First-principles data

Nb2O5 (space group Pmmn) / DFT-r2SCAN / V/N: 14 A^3/atom; vs lab value: Nb2O5 (C2/c): volume = 11.91 Å³/atom (diffraction)
In3NAsSb (space group P3m1) / DFT-PBEsol / V/N: 25 A^3/atom